Calculated properties

NiCoGeSi (Pmn2_1) by SevenNet-0 (machine-learned potential) → softest optical mode frequency at q = 0 (negative if unstable) 99.87 cm⁻¹
ordered Si2.5Ge0.5N4 (Cc) by GGA-PBEsol → electron band mass 0.51 m_0
Suzuki-type CoLi6Cl8 by GGA-PBEsol → cell volume per atom 17 Å³ per atom [expt.: volume 17.99 Å³/atom (diffraction)]
Cs2FBr (Fm-3m) by GGA-PBEsol → electron band mass 0.35 m_0
ordered Sn0.5Si0.5O2 (C2) by LDA → computed VBM–CBM gap 3.1 eV
ordered Cd1.5Hg1.5P2 (P-42m) by PET-OMat-S (machine-learned potential) → cell volume per atom 25 Å³ per atom
ordered AlP0.25As0.75 (Cm), using the Ga4PAs3 cell parameters by GGA-PBE → computed direct band gap 1.769 eV
cubic Ba2BiTaO6 (Fm-3m), -1% uniaxial strain along [001] by PET-OMat-S (machine-learned potential) → strain energy per atom 1.155 meV atom⁻¹, uniaxial stress (tension positive) -2.308 GPa